NaLi2MoF6 in R-3, No. 148, uniaxial ε_[0001] = +3%, ε⊥ = 0; DFT-LDA; magnetic moment 0.30 Bohr magnetons per atom
AuNi5 in Cmmm, No. 65; vdW-DF-cx; magnetic moment 0.45 Bohr magnetons per atom
Mn2CoAl in F-43m, No. 216; PBEsol+SOC; magnetic moment 1.77 Bohr magnetons per atom; vs measured: saturation moment per atom 0.515 μB (polycrystal, 5 K, SQUID VSM magnetisation)
isoferroplatinum (FePt3), +1.6% biaxial strain parallel to (001); r2SCAN+rVV10 (remark: not the ground state); magnetic moment 1.18 Bohr magnetons per atom; vs measured: unstrained FePt3 (disordered, Fm-3m): saturation moment per atom 1 μB (disordered by plastic deformation, 24.9 at.% Fe)